Calculated properties

tetragonal YScGa2N4 (P4mm); PET-OMat-S (machine-learned potential); atomic volume 11.8 Å^3/atom
tetragonal ordered Cd0.5Hg0.5Se (P-4m2); r2SCAN meta-GGA; atomic volume 29.3 Å^3/atom
tetragonal CdPbS2 (P-4m2); PET-OMAD-S (machine-learned potential); atomic volume 29.5 Å^3/atom
B1 NaF, -1% uniaxial strain along [110]; r2SCAN+D4; atomic volume 11.8 Å^3/atom; vs measured: unstrained NaF (Fm-3m): volume = 12.44 Å³/atom (303 K, diffraction)